First-principles data

formula & symmetry & experiment & theory & result \\
\hline
rhombohedral Li$_{2}$RuNbO$_{6}$ & R3 & - & HSE & calculated least direct gap 2.46 eV \\
orthorhombic InSb & Pnnm & InSb (F-43m): volume 34.12 Å³/atom (diffraction) & r2SCAN+rVV10 & volume 34 Å³/atom \\
rhombohedral Zn$_{5}$N$_{3}$ & R$\bar{3}$m & - & r2SCAN+rVV10 & energy of formation 0.0 eV/atom \\
In2Ge2Te5 & P-3m1 & - & r2SCAN+rVV10 & calculated least direct gap 0.84 eV \\
NaBaAsO4 & P3m1 & - & HSE & energy of formation -2.1 eV/atom \\
YMn₂GaGe(105) slab & I4mm & - & r²SCAN & surface energy 1.4 J/m2 \\
C14 CeOs$_{2}$ & - & - & r²SCAN & density 15.81 g/cm³; energy above competing phases -109 meV/atom; cohesive energy 6.98 eV/atom; states at Fermi level 1.03 per eV per atom \\
orthorhombic TiSi$_{3}$ & Cmcm & - & r²SCAN & density 3.77 g/cm³; energy above competing phases 341 meV/atom; cohesive energy 4.74 eV/atom; states at Fermi level 0.35 per eV per atom \\